At the r2SCAN0 level, rock-salt EuTe shows an atomic volume of 36.6 Å3/atom. Experiment gives it a volume of 35.68 Å³/atom (diffraction).
At the PET-OMATPES (a learned potential that was trained on r2SCAN), at its own relaxed structure and not DFT's level, H2 O2 Sr1 [Pnma] shows an atomic volume of 11.6 Å3/atom.